Relaxed structures from a DFT study of interstitial N in Sc2O3 (Ia-3)

They can include metastable forms and reference structures, such as a clean host or a free molecule. Learned potentials proposed many of the starting structures, and made any amorphous part.

A periodic cell (NO48Sc32, charge +3), relaxed in HSE06 with forces of up to 0.20 eV/Å left:
81
Lattice="0 0 -9.8336 0 9.8336 0 9.8336 0 0" pbc="T T T"
O 3.555 1.29 -8.911
O 6.285 3.63 -8.899
O 8.508 8.519 -8.868
O 1.339 6.332 -8.843
O 8.863 1.455 -8.633
O 0.926 3.589 -8.566
O 3.942 8.408 -8.576
O 3.61 3.981 -8.46
O 8.495 5.793 -8.456
O 5.838 6.306 -8.544
O 6.202 0.934 -8.442
O 1.237 9.116 -8.129
Sc 4.931 2.505 -7.744
Sc 9.667 7.172 -7.649
N 0.535 0.001 -7.376
Sc 3.216 0 -7.376
Sc 7.746 0 -7.376
Sc 2.112 4.916 -7.377
Sc 6.953 4.918 -7.376
Sc 9.667 2.662 -7.103
Sc 4.931 7.328 -7.007
O 1.236 0.716 -6.62
O 8.494 4.04 -6.296
O 3.609 5.853 -6.293
O 6.202 8.901 -6.31
O 3.944 1.425 -6.175
O 5.839 3.527 -6.208
O 0.927 6.245 -6.186
O 8.865 8.382 -6.119
O 8.507 1.317 -5.885
O 1.339 3.502 -5.909
O 6.285 6.205 -5.853
O 3.556 8.543 -5.841
Sc 7.354 2.815 -4.904
Sc 4.915 4.929 -4.909
Sc 9.83 4.905 -4.871
Sc 2.451 7.023 -4.904
Sc 7.335 7.682 -4.892
Sc 4.946 9.828 -4.866
Sc 2.525 2.196 -4.818
Sc 9.668 9.798 -4.721
O 6.316 1.287 -3.981
O 3.52 3.645 -3.963
O 8.451 6.197 -3.961
O 1.344 8.556 -3.968
O 0.956 1.389 -3.696
O 8.881 3.52 -3.635
O 3.966 6.306 -3.628
O 5.844 8.445 -3.621
O 3.64 0.969 -3.5
O 6.199 3.976 -3.532
O 1.294 5.855 -3.519
O 8.505 8.858 -3.448
Sc 4.936 2.479 -2.786
Sc 0.001 7.33 -2.783
Sc 2.126 -0.001 -2.46
Sc 6.97 0.001 -2.46
Sc 2.811 4.918 -2.458
Sc 7.707 4.917 -2.459
Sc 9.832 2.504 -2.135
Sc 4.933 7.356 -2.132
O 8.504 0.974 -1.471
O 1.293 3.978 -1.401
O 6.199 5.86 -1.387
O 3.639 8.867 -1.417
O 5.843 1.387 -1.296
O 3.965 3.527 -1.292
O 8.88 6.315 -1.283
O 0.955 8.447 -1.221
O 1.345 1.279 -0.952
O 8.451 3.639 -0.956
O 3.52 6.189 -0.954
O 6.316 8.547 -0.938
Sc 9.668 0.038 -0.197
Sc 4.946 0.005 -0.051
Sc 2.525 7.637 -0.102
Sc 7.335 2.153 -0.028
Sc 2.45 2.813 -0.013
Sc 4.915 4.904 -0.011
Sc 9.831 4.93 -0.048
Sc 7.354 7.02 -0.014

A periodic cell (NO48Sc32, charge +2, net moment 1 μB), relaxed in HSE06 with forces of up to 0.52 eV/Å left:
81
Lattice="0 0 -9.8336 0 9.8336 0 9.8336 0 0" pbc="T T T"
O 3.558 1.301 -8.919
O 6.278 3.658 -8.909
O 1.369 6.258 -8.885
O 8.53 8.565 -8.89
O 8.749 1.516 -8.609
O 0.929 3.568 -8.584
O 5.865 6.323 -8.551
O 4.029 8.435 -8.577
O 6.166 0.951 -8.45
O 3.616 3.992 -8.469
O 8.515 5.83 -8.469
N 0.958 0.132 -7.984
O 1.454 8.713 -7.969
Sc 4.925 2.513 -7.753
Sc 9.725 7.233 -7.66
Sc 7.714 0.032 -7.401
Sc 2.114 4.914 -7.393
Sc 6.989 4.929 -7.392
Sc 3.191 9.819 -7.361
Sc 9.704 2.603 -7.117
Sc 4.959 7.349 -7.013
O 1.16 0.708 -6.779
O 8.519 4.032 -6.316
O 3.628 5.864 -6.31
O 6.216 8.922 -6.311
O 3.953 1.428 -6.178
O 5.849 3.544 -6.22
O 0.933 6.247 -6.196
O 8.875 8.436 -6.193
O 8.495 1.316 -5.89
O 1.364 3.521 -5.911
O 6.314 6.22 -5.861
O 3.612 8.545 -5.821
Sc 4.962 0.007 -4.864
Sc 7.371 2.827 -4.927
Sc 0.01 4.913 -4.897
Sc 4.933 4.949 -4.917
Sc 2.466 7.032 -4.926
Sc 7.373 7.721 -4.916
Sc 9.749 9.79 -4.856
Sc 2.546 2.212 -4.843
O 6.33 1.309 -3.985
O 3.534 3.665 -3.973
O 8.472 6.226 -3.98
O 1.381 8.557 -3.972
O 0.968 1.403 -3.757
O 8.887 3.544 -3.655
O 3.984 6.327 -3.632
O 5.88 8.464 -3.624
O 3.653 0.983 -3.504
O 6.213 3.997 -3.543
O 1.305 5.873 -3.53
O 8.552 8.903 -3.516
Sc 4.945 2.495 -2.798
Sc 0.018 7.369 -2.791
Sc 2.124 0.018 -2.472
Sc 7.018 0.022 -2.471
Sc 2.82 4.946 -2.458
Sc 7.721 4.948 -2.475
Sc 0.007 2.518 -2.168
Sc 4.938 7.388 -2.128
O 8.528 1.008 -1.458
O 1.298 3.998 -1.42
O 6.209 5.885 -1.394
O 3.635 8.891 -1.414
O 5.853 1.404 -1.318
O 3.981 3.554 -1.3
O 8.892 6.336 -1.3
O 0.954 8.489 -1.205
O 1.364 1.325 -1.01
O 8.45 3.664 -0.984
O 6.335 8.571 -0.951
O 3.526 6.229 -0.949
Sc 4.948 0.027 -0.056
Sc 9.706 0.126 -0.125
Sc 2.51 7.686 -0.051
Sc 7.324 2.19 -0.044
Sc 2.455 2.819 -0.023
Sc 0.007 4.941 -0.048
Sc 4.914 4.941 -0.013
Sc 7.381 7.048 -0.021

A periodic cell (NO48Sc32, charge +1), relaxed in HSE06 with forces of up to 0.38 eV/Å left:
81
Lattice="0 0 -9.8336 0 9.8336 0 9.8336 0 0" pbc="T T T"
O 3.639 1.337 -8.969
O 6.287 3.66 -8.914
O 1.374 6.248 -8.883
O 8.5 8.575 -8.877
O 8.731 1.521 -8.582
O 0.93 3.554 -8.575
O 5.865 6.322 -8.551
O 4.04 8.447 -8.591
O 6.183 0.945 -8.457
O 3.616 3.998 -8.465
O 8.523 5.843 -8.466
O 1.375 8.742 -8.093
N 1.179 0.334 -8.004
Sc 4.941 2.503 -7.763
Sc 9.747 7.283 -7.661
Sc 3.093 0.023 -7.424
Sc 7.702 0.032 -7.391
Sc 2.103 4.913 -7.392
Sc 7.002 4.932 -7.391
Sc 9.728 2.538 -7.098
Sc 4.937 7.368 -7.02
O 1.131 0.694 -6.597
O 8.532 4.012 -6.319
O 3.619 5.86 -6.314
O 6.204 8.914 -6.312
O 3.966 1.433 -6.203
O 5.856 3.55 -6.222
O 0.931 6.256 -6.193
O 8.851 8.424 -6.192
O 8.45 1.31 -5.873
O 1.364 3.538 -5.903
O 6.305 6.219 -5.863
O 3.589 8.54 -5.83
Sc 4.941 0.003 -4.893
Sc 2.521 2.172 -4.883
Sc 7.368 2.827 -4.928
Sc 0.009 4.91 -4.9
Sc 4.922 4.94 -4.928
Sc 2.463 7.039 -4.932
Sc 7.364 7.719 -4.912
Sc 9.765 9.786 -4.896
O 6.319 1.309 -3.988
O 3.52 3.645 -3.991
O 8.463 6.219 -3.977
O 1.377 8.55 -3.967
O 0.951 1.392 -3.742
O 8.886 3.534 -3.647
O 3.98 6.317 -3.635
O 5.868 8.462 -3.628
O 3.637 0.968 -3.525
O 6.204 3.996 -3.541
O 1.298 5.869 -3.526
O 8.547 8.896 -3.522
Sc 4.931 2.481 -2.813
Sc 0.016 7.38 -2.787
Sc 2.114 0.01 -2.468
Sc 7.034 0.02 -2.474
Sc 2.815 4.936 -2.462
Sc 7.721 4.941 -2.472
Sc 0.007 2.492 -2.151
Sc 4.929 7.389 -2.128
O 8.552 0.979 -1.415
O 1.297 3.994 -1.411
O 6.208 5.881 -1.396
O 3.634 8.893 -1.416
O 5.866 1.403 -1.331
O 3.983 3.555 -1.308
O 8.894 6.33 -1.296
O 0.953 8.488 -1.211
O 1.386 1.322 -1.006
O 8.452 3.656 -0.981
O 6.342 8.561 -0.967
O 3.52 6.228 -0.948
Sc 4.963 0.023 -0.058
Sc 9.769 0.128 -0.006
Sc 7.337 2.173 -0.044
Sc 2.466 2.81 -0.015
Sc 0.006 4.934 -0.033
Sc 4.912 4.942 -0.012
Sc 7.385 7.048 -0.017
Sc 2.499 7.702 -0.029

A periodic cell (NO48Sc32, net moment 1 μB), relaxed in HSE06 with forces of up to 0.53 eV/Å left:
81
Lattice="0 0 -9.8336 0 9.8336 0 9.8336 0 0" pbc="T T T"
Sc 4.894 4.988 -9.826
O 1.274 6.228 -8.977
O 3.518 1.313 -8.897
O 6.291 3.665 -8.911
O 8.442 8.588 -8.912
O 8.881 1.441 -8.56
O 0.94 3.567 -8.557
N 4.064 8.46 -8.591
O 6.195 0.984 -8.48
O 3.618 4.018 -8.459
O 8.528 5.887 -8.457
O 5.916 6.334 -8.519
O 1.305 8.944 -8.489
O 3.533 7.273 -8.337
Sc 9.831 7.408 -7.77
Sc 4.913 2.505 -7.741
Sc 7.716 0.039 -7.394
Sc 2.763 0.088 -7.35
Sc 7.03 4.939 -7.392
Sc 2.111 4.994 -7.408
Sc 9.827 2.517 -7.043
Sc 4.979 7.339 -6.914
O 1.282 0.991 -6.324
O 8.549 4.013 -6.318
O 6.232 8.938 -6.286
O 3.961 1.436 -6.219
O 5.867 3.545 -6.215
O 3.621 5.797 -6.202
O 0.949 6.354 -6.244
O 8.9 8.489 -6.233
O 8.444 1.331 -5.878
O 1.387 3.676 -5.884
O 3.533 8.578 -5.88
O 6.333 6.218 -5.826
Sc 4.917 0.044 -4.93
Sc 9.823 0.036 -4.941
Sc 2.453 2.168 -4.928
Sc 7.382 2.842 -4.928
Sc 4.917 4.925 -4.898
Sc 0.002 4.959 -4.94
Sc 2.466 7.045 -4.929
Sc 7.394 7.777 -4.922
O 6.303 1.327 -3.99
O 3.525 3.651 -3.97
O 8.452 6.251 -3.994
O 1.38 8.583 -4.009
O 0.929 1.436 -3.656
O 3.616 0.987 -3.552
O 8.897 3.577 -3.646
O 3.985 6.338 -3.632
O 5.857 8.484 -3.642
O 8.537 8.939 -3.553
O 6.212 3.992 -3.521
O 1.291 5.898 -3.548
Sc 4.909 2.501 -2.823
Sc 9.819 7.409 -2.842
Sc 7.022 0.035 -2.482
Sc 2.086 0.053 -2.504
Sc 2.802 4.948 -2.471
Sc 7.716 4.962 -2.471
Sc 9.823 2.503 -2.128
Sc 4.906 7.414 -2.132
O 3.594 8.931 -1.454
O 8.53 0.984 -1.408
O 1.279 4.007 -1.409
O 6.193 5.903 -1.389
O 5.853 1.437 -1.321
O 3.974 3.568 -1.292
O 8.876 6.343 -1.317
O 0.878 8.514 -1.345
O 1.383 1.335 -0.962
O 8.42 3.658 -0.976
O 3.504 6.243 -1.006
O 6.286 8.594 -0.956
Sc 4.915 0.105 -0.092
Sc 2.367 7.745 -0.119
Sc 9.82 0.057 -0.02
Sc 7.371 2.154 -0.016
Sc 2.443 2.856 -0.018
Sc 9.801 4.946 -0.016
Sc 7.368 7.064 -0.008

A periodic cell (NO48Sc32, charge -1), relaxed in HSE06 with forces of up to 0.24 eV/Å left:
81
Lattice="0 0 -9.8336 0 9.8336 0 9.8336 0 0" pbc="T T T"
Sc 4.891 4.931 -9.832
N 6.224 3.669 -9.009
O 3.497 1.315 -8.919
O 1.348 6.216 -8.914
O 8.422 8.537 -8.934
O 8.979 1.268 -8.562
O 0.885 3.548 -8.563
O 3.929 8.472 -8.566
O 6.173 0.874 -8.51
O 3.554 3.991 -8.457
O 8.509 5.909 -8.459
O 5.817 6.391 -8.549
O 1.27 8.889 -8.471
O 7.367 3.224 -8.275
Sc 4.912 2.486 -7.762
Sc 9.805 7.389 -7.751
Sc 2.769 0.036 -7.405
Sc 7.707 0.016 -7.426
Sc 2.059 4.932 -7.391
Sc 6.998 4.98 -7.38
Sc 9.723 2.511 -7.068
Sc 4.875 7.417 -7.036
O 1.239 0.979 -6.342
O 3.576 5.892 -6.325
O 6.172 8.929 -6.318
O 3.932 1.411 -6.233
O 5.764 3.582 -6.195
O 8.522 4.082 -6.196
O 0.907 6.336 -6.216
O 8.857 8.472 -6.238
O 8.39 1.335 -5.888
O 1.343 3.646 -5.882
O 3.482 8.576 -5.878
O 6.245 6.261 -5.84
Sc 9.792 0.04 -4.955
Sc 2.416 2.131 -4.957
Sc 4.878 0.041 -4.948
Sc 7.33 2.871 -4.944
Sc 4.869 4.95 -4.935
Sc 9.805 4.94 -4.903
Sc 2.416 7.056 -4.933
Sc 7.337 7.757 -4.939
O 6.263 1.323 -4.016
O 3.474 3.655 -3.99
O 8.407 6.24 -3.976
O 1.338 8.575 -4.011
O 0.908 1.411 -3.659
O 5.814 8.479 -3.654
O 3.586 0.967 -3.554
O 8.862 3.544 -3.626
O 3.928 6.338 -3.643
O 8.503 8.921 -3.565
O 6.163 4.004 -3.536
O 1.262 5.901 -3.524
Sc 4.879 2.483 -2.829
Sc 9.791 7.396 -2.829
Sc 2.079 0.016 -2.492
Sc 6.974 0.02 -2.499
Sc 2.773 4.945 -2.46
Sc 7.688 4.927 -2.462
Sc 9.81 2.477 -2.129
Sc 4.883 7.396 -2.133
O 8.529 0.927 -1.436
O 5.812 1.38 -1.352
O 1.257 3.998 -1.4
O 6.166 5.905 -1.426
O 3.588 8.906 -1.421
O 3.926 3.548 -1.315
O 8.854 6.314 -1.305
O 0.929 8.44 -1.328
O 1.376 1.3 -0.978
O 8.439 3.619 -1
O 3.497 6.231 -0.961
O 6.273 8.564 -0.979
Sc 7.387 2.056 -0.056
Sc 4.879 0.022 -0.031
Sc 2.422 2.835 -0.015
Sc 9.764 4.91 -0.002
Sc 7.329 7.047 -0.023
Sc 2.432 7.731 -0.024
Sc 9.823 9.817 -0.031

A periodic cell (NO48Sc32, charge -2, net moment 1 μB), relaxed in HSE06:
81
Lattice="0 0 -9.8336 0 9.8336 0 9.8336 0 0" pbc="T T T"
Sc 0.034 0.023 -9.807
Sc 7.366 2.131 -9.795
Sc 2.46 2.79 -9.772
Sc 4.904 4.884 -9.801
Sc 9.796 4.948 -9.789
Sc 2.447 7.73 -9.812
Sc 7.24 7.137 -9.605
Sc 5.087 9.674 -9.577
O 8.655 8.511 -8.983
O 6.301 3.634 -8.877
O 1.373 6.207 -8.852
O 3.555 1.258 -8.821
O 8.906 1.386 -8.519
O 0.919 3.529 -8.494
O 5.716 6.099 -8.451
O 3.803 8.391 -8.479
O 6.243 1.129 -8.371
O 3.591 3.953 -8.404
O 8.494 5.88 -8.371
O 1.289 8.931 -8.406
O 6.298 8.482 -8.277
Sc 4.899 2.463 -7.673
Sc 0.021 7.396 -7.713
Sc 7.692 9.748 -7.437
Sc 2.78 0 -7.33
Sc 2.096 4.917 -7.326
Sc 6.983 4.896 -7.333
Sc 9.801 2.445 -6.975
Sc 4.986 7.447 -7.041
O 1.269 0.952 -6.258
O 8.528 3.976 -6.253
O 3.6 5.828 -6.242
O 0.933 6.299 -6.166
O 8.919 8.439 -6.198
O 3.924 1.423 -6.14
O 5.843 3.529 -6.148
N 6.211 9.017 -6.124
O 8.453 1.313 -5.79
O 1.366 3.629 -5.804
O 6.312 6.208 -5.808
O 3.487 8.552 -5.808
Sc 9.813 0.006 -4.889
Sc 2.436 2.124 -4.862
Sc 7.366 2.807 -4.865
Sc 4.908 4.938 -4.877
Sc 9.811 4.928 -4.875
Sc 2.46 7.021 -4.891
Sc 7.368 7.746 -4.885
Sc 4.853 0.018 -4.849
O 6.279 1.323 -3.905
O 3.518 3.637 -3.926
O 8.444 6.212 -3.923
O 1.388 8.546 -3.935
O 0.925 1.393 -3.58
O 8.886 3.542 -3.573
O 3.967 6.312 -3.584
O 5.838 8.458 -3.591
O 6.196 3.997 -3.458
O 1.283 5.856 -3.487
O 8.539 8.901 -3.496
O 3.597 0.981 -3.446
Sc 9.818 7.382 -2.759
Sc 4.918 2.452 -2.733
Sc 7.012 0.02 -2.422
Sc 2.796 4.918 -2.414
Sc 7.716 4.963 -2.378
Sc 2.126 9.828 -2.404
Sc 9.831 2.475 -2.067
Sc 4.913 7.387 -2.072
O 8.557 0.97 -1.371
O 1.28 3.989 -1.333
O 6.192 5.878 -1.304
O 0.958 8.463 -1.275
O 3.652 8.875 -1.323
O 5.872 1.371 -1.216
O 3.94 3.501 -1.249
O 8.905 6.312 -1.247
O 6.337 8.535 -1.012
O 1.419 1.309 -0.921
O 8.441 3.649 -0.898
O 3.505 6.193 -0.916

A periodic cell (NO48Sc32, charge -3), relaxed in HSE06:
81
Lattice="0 0 -9.8336 0 9.8336 0 9.8336 0 0" pbc="T T T"
Sc 2.439 2.797 -9.824
Sc 7.226 7.132 -9.691
Sc 5.038 9.624 -9.627
O 8.652 8.491 -9.065
O 3.517 1.311 -8.879
O 6.274 3.623 -8.928
O 1.338 6.202 -8.902
O 8.854 1.367 -8.557
O 0.89 3.522 -8.549
O 3.564 3.979 -8.463
O 5.715 6.079 -8.501
N 3.788 8.408 -8.532
O 6.196 1.113 -8.392
O 8.477 5.87 -8.433
O 6.336 8.438 -8.438
O 1.228 8.953 -8.439
Sc 9.83 7.405 -7.775
Sc 4.863 2.469 -7.732
Sc 7.598 9.694 -7.511
Sc 2.078 4.937 -7.379
Sc 6.963 4.908 -7.387
Sc 2.786 9.803 -7.416
Sc 5.017 7.536 -7.175
Sc 9.775 2.433 -7.027
O 1.241 0.964 -6.298
O 8.514 3.983 -6.304
O 3.573 5.816 -6.284
O 8.854 8.439 -6.259
O 3.931 1.424 -6.189
O 5.827 3.546 -6.203
O 0.913 6.319 -6.218
O 6.237 9.064 -6.082
O 1.346 3.637 -5.859
O 6.311 6.242 -5.858
O 8.425 1.324 -5.826
O 3.533 8.562 -5.809
Sc 9.786 0.017 -4.958
Sc 2.469 7.035 -4.955
Sc 4.868 0.018 -4.886
Sc 2.425 2.119 -4.928
Sc 7.349 2.824 -4.92
Sc 9.798 4.942 -4.933
Sc 4.891 4.963 -4.946
Sc 7.327 7.772 -4.91
O 6.269 1.338 -3.955
O 3.504 3.644 -3.989
O 8.424 6.227 -3.976
O 1.362 8.554 -4.009
O 0.904 1.399 -3.636
O 8.873 3.555 -3.625
O 3.952 6.312 -3.641
O 5.806 8.454 -3.624
O 3.585 0.992 -3.503
O 6.183 4.01 -3.516
O 1.27 5.866 -3.546
O 8.518 8.912 -3.547
Sc 4.902 2.464 -2.79
Sc 9.808 7.394 -2.817
Sc 6.993 0.031 -2.465
Sc 2.778 4.92 -2.473
Sc 2.103 9.828 -2.463
Sc 7.703 4.964 -2.433
Sc 9.812 2.475 -2.117
Sc 4.89 7.39 -2.124
O 8.537 0.977 -1.42
O 1.254 3.995 -1.395
O 6.177 5.867 -1.361
O 3.624 8.872 -1.431
O 5.865 1.399 -1.282
O 3.919 3.504 -1.307
O 8.902 6.301 -1.316
O 0.921 8.489 -1.346
O 6.329 8.527 -1.111
O 1.397 1.319 -0.979
O 3.483 6.178 -0.984
O 8.415 3.645 -0.947
Sc 0.018 0.022 -0.019
Sc 7.332 2.123 -0.004
Sc 4.877 4.896 -0.018
Sc 9.777 4.949 -0.006
Sc 2.454 7.738 -0.005

A periodic cell (NO48Sc32, charge -2, net moment 1 μB), relaxed in HSE06:
81
Lattice="0 0 -9.8336 0 9.8336 0 9.8336 0 0" pbc="T T T"
Sc 2.432 2.805 -9.828
Sc 7.194 7.147 -9.682
Sc 5.022 9.72 -9.708
O 8.615 8.521 -9.006
O 3.522 1.298 -8.877
O 6.284 3.629 -8.928
O 1.337 6.196 -8.919
O 8.863 1.362 -8.556
O 0.89 3.525 -8.548
O 3.567 3.972 -8.46
O 5.71 6.077 -8.475
N 3.802 8.353 -8.539
O 6.17 8.458 -8.484
O 1.328 8.904 -8.459
O 6.196 1.124 -8.409
O 8.474 5.89 -8.43
Sc 0.002 7.393 -7.765
Sc 4.876 2.488 -7.729
Sc 7.564 9.69 -7.514
Sc 2.801 0.032 -7.364
Sc 2.082 4.935 -7.382
Sc 6.974 4.903 -7.388
Sc 5.011 7.476 -7.067
Sc 9.773 2.438 -7.031
O 1.258 0.957 -6.314
O 8.519 3.979 -6.304
O 3.588 5.835 -6.287
O 8.854 8.438 -6.259
O 3.935 1.427 -6.189
O 5.831 3.546 -6.201
O 0.919 6.314 -6.22
O 6.23 9.026 -6.091
O 1.353 3.636 -5.861
O 8.419 1.313 -5.841
O 6.309 6.241 -5.849
O 3.533 8.569 -5.826
Sc 9.784 0.012 -4.964
Sc 4.883 0.023 -4.874
Sc 2.424 2.13 -4.917
Sc 7.356 2.821 -4.919
Sc 4.894 4.949 -4.933
Sc 9.801 4.935 -4.931
Sc 2.459 7.034 -4.947
Sc 7.347 7.766 -4.901
O 6.271 1.337 -3.954
O 3.508 3.64 -3.987
O 8.427 6.223 -3.975
O 1.365 8.555 -4.009
O 0.904 1.401 -3.643
O 8.872 3.554 -3.625
O 3.953 6.312 -3.643
O 5.813 8.455 -3.631
O 8.527 8.913 -3.553
O 3.589 0.99 -3.504
O 6.182 4.009 -3.511
O 1.272 5.866 -3.546
Sc 4.904 2.469 -2.788
Sc 9.802 7.385 -2.821
Sc 2.096 0.005 -2.476
Sc 7.012 0.033 -2.474
Sc 2.778 4.912 -2.478
Sc 7.701 4.966 -2.429
Sc 9.812 2.477 -2.118
Sc 4.903 7.391 -2.135
O 8.546 0.968 -1.408
O 1.256 3.993 -1.394
O 3.621 8.873 -1.432
O 5.859 1.39 -1.27
O 3.922 3.505 -1.303
O 6.176 5.881 -1.347
O 8.894 6.312 -1.31
O 0.917 8.481 -1.342
O 6.333 8.549 -1.125
O 1.396 1.313 -0.974
O 8.417 3.644 -0.952
O 3.486 6.18 -0.992
Sc 2.42 7.691 -0.094
Sc 0.021 0.028 -0.01
Sc 7.352 2.131 -0.001
Sc 4.883 4.897 -0.01
Sc 9.767 4.948 -0.007

A periodic cell (NO48Sc32, charge +3), relaxed in DD-RSH-CAM with forces of up to 0.24 eV/Å left:
81
Lattice="0 0 -9.8336 0 9.8336 0 9.8336 0 0" pbc="T T T"
O 3.562 1.292 -8.905
O 6.279 3.626 -8.895
O 8.514 8.518 -8.866
O 1.335 6.339 -8.842
O 8.862 1.449 -8.629
O 0.926 3.598 -8.562
O 3.933 8.414 -8.575
O 3.607 3.978 -8.465
O 8.491 5.797 -8.46
O 5.84 6.302 -8.542
O 6.206 0.937 -8.448
O 1.225 9.124 -8.121
Sc 4.93 2.506 -7.744
Sc 9.665 7.17 -7.645
N 0.539 0 -7.376
Sc 3.212 0 -7.376
Sc 7.745 0 -7.376
Sc 2.114 4.916 -7.377
Sc 6.954 4.918 -7.376
Sc 9.665 2.664 -7.107
Sc 4.931 7.328 -7.008
O 1.224 0.706 -6.627
O 8.49 4.036 -6.292
O 3.606 5.856 -6.287
O 6.206 8.899 -6.304
O 3.934 1.419 -6.177
O 5.84 3.531 -6.21
O 0.928 6.236 -6.19
O 8.864 8.388 -6.123
O 8.514 1.317 -5.887
O 1.335 3.495 -5.91
O 6.279 6.208 -5.857
O 3.563 8.542 -5.847
Sc 7.354 2.814 -4.902
Sc 4.917 4.929 -4.908
Sc 9.827 4.906 -4.872
Sc 2.452 7.021 -4.903
Sc 7.335 7.681 -4.892
Sc 4.947 9.828 -4.866
Sc 2.528 2.202 -4.812
Sc 9.667 9.795 -4.72
O 6.311 1.29 -3.978
O 3.528 3.645 -3.958
O 8.456 6.2 -3.959
O 1.34 8.552 -3.963
O 0.96 1.381 -3.695
O 8.88 3.526 -3.633
O 3.964 6.302 -3.626
O 5.847 8.451 -3.619
O 3.639 0.974 -3.504
O 6.204 3.974 -3.537
O 1.297 5.857 -3.525
O 8.502 8.856 -3.453
Sc 4.939 2.481 -2.783
Sc 0 7.329 -2.783
Sc 2.13 -0.001 -2.46
Sc 6.972 0.001 -2.46
Sc 2.812 4.918 -2.458
Sc 7.709 4.917 -2.459
Sc 9.83 2.505 -2.134
Sc 4.935 7.354 -2.135
O 8.501 0.977 -1.466
O 1.297 3.976 -1.395
O 6.204 5.863 -1.383
O 3.639 8.862 -1.413
O 5.845 1.381 -1.299
O 3.963 3.531 -1.293
O 8.88 6.31 -1.286
O 0.959 8.455 -1.223
O 1.341 1.283 -0.957
O 8.456 3.635 -0.959
O 3.529 6.189 -0.959
O 6.311 8.544 -0.941
Sc 9.667 0.042 -0.198
Sc 4.947 0.005 -0.05
Sc 2.527 7.632 -0.109
Sc 7.334 2.154 -0.028
Sc 2.451 2.814 -0.013
Sc 4.917 4.904 -0.013
Sc 9.829 4.929 -0.048
Sc 7.354 7.02 -0.015

A periodic cell (NO48Sc32, charge +2, net moment 1 μB), relaxed in DD-RSH-CAM with forces of up to 0.15 eV/Å left:
81
Lattice="0 0 -9.8336 0 9.8336 0 9.8336 0 0" pbc="T T T"
O 3.561 1.3 -8.912
O 6.271 3.652 -8.903
O 1.365 6.262 -8.883
O 8.532 8.566 -8.884
O 8.743 1.517 -8.608
O 0.934 3.573 -8.584
O 4.026 8.444 -8.57
O 6.165 0.958 -8.457
O 3.609 3.986 -8.477
O 8.514 5.835 -8.475
O 5.869 6.315 -8.544
N 0.935 0.113 -7.981
O 1.447 8.728 -7.977
Sc 4.92 2.512 -7.747
Sc 9.73 7.234 -7.659
Sc 7.706 0.035 -7.403
Sc 2.113 4.913 -7.394
Sc 6.992 4.927 -7.389
Sc 3.181 9.817 -7.352
Sc 9.709 2.599 -7.121
Sc 4.958 7.347 -7.013
O 1.155 0.704 -6.812
O 8.52 4.022 -6.311
O 3.62 5.866 -6.302
O 6.217 8.92 -6.305
O 3.948 1.423 -6.173
O 5.853 3.548 -6.219
O 0.94 6.24 -6.201
O 8.875 8.443 -6.201
O 8.501 1.316 -5.896
O 1.361 3.519 -5.915
O 6.31 6.225 -5.863
O 3.619 8.542 -5.82
Sc 4.965 0.01 -4.859
Sc 7.374 2.823 -4.928
Sc 0.012 4.915 -4.9
Sc 4.933 4.947 -4.921
Sc 2.467 7.032 -4.922
Sc 7.38 7.726 -4.924
Sc 9.749 9.788 -4.861
Sc 2.544 2.216 -4.839
O 6.327 1.315 -3.98
O 3.544 3.666 -3.966
O 8.48 6.233 -3.975
O 1.378 8.554 -3.971
O 0.976 1.39 -3.756
O 8.887 3.55 -3.65
O 3.984 6.32 -3.629
O 5.883 8.462 -3.624
O 3.646 0.989 -3.505
O 6.219 3.994 -3.548
O 1.31 5.876 -3.536
O 8.549 8.902 -3.522
Sc 4.945 2.493 -2.795
Sc 0.022 7.374 -2.793
Sc 2.122 0.015 -2.469
Sc 7.015 0.022 -2.477
Sc 2.818 4.948 -2.457
Sc 7.722 4.95 -2.474
Sc 0.011 2.516 -2.168
Sc 4.937 7.39 -2.127
O 8.521 1.009 -1.458
O 1.303 3.996 -1.413
O 6.215 5.891 -1.388
O 3.628 8.884 -1.406
O 5.857 1.399 -1.321
O 3.982 3.565 -1.303
O 8.892 6.333 -1.302
O 0.959 8.494 -1.206
O 1.357 1.328 -1.011
O 8.458 3.66 -0.992
O 3.532 6.232 -0.951
O 6.332 8.567 -0.958
Sc 4.947 0.026 -0.057
Sc 9.704 0.127 -0.125
Sc 7.324 2.192 -0.045
Sc 2.46 2.815 -0.029
Sc 0.009 4.939 -0.047
Sc 4.917 4.942 -0.009
Sc 7.381 7.052 -0.015
Sc 2.511 7.686 -0.047
